compound, space group, case, functional, volume per atom [Å^3/atom], measured
orthorhombic MnTi2LiF10, "Fdd2, orthorhombic", -, PBE+U, 14.2, -
rock-salt LaAs, Fm-3m, -1.5% biaxial strain in the (110) plane, BLYP, 30.7, unstrained LaAs (Fm-3m): volume 29.09 Å³/atom (diffraction)
tetragonal AlCuCs2I6, "P4/mmm, tetragonal", -, PET-OMAD-S (machine-learned potential), 35.6, -
Co2PtNi5, P4/mmm, -, SevenNet-l3i5 (machine-learned potential), 11.5, -